With HSE, we obtain for ZnAlSbTe in R3m a calculated VBM–CBM gap of 2.0 eV.
With DD-r2SCANH with spin-orbit coupling, we obtain for LaLuO3 in Pnma a calculated VBM–CBM gap of 7.3 eV. Experimentally, it has an optical gap of 5.6 eV (at an unstated temperature, on a single crystal).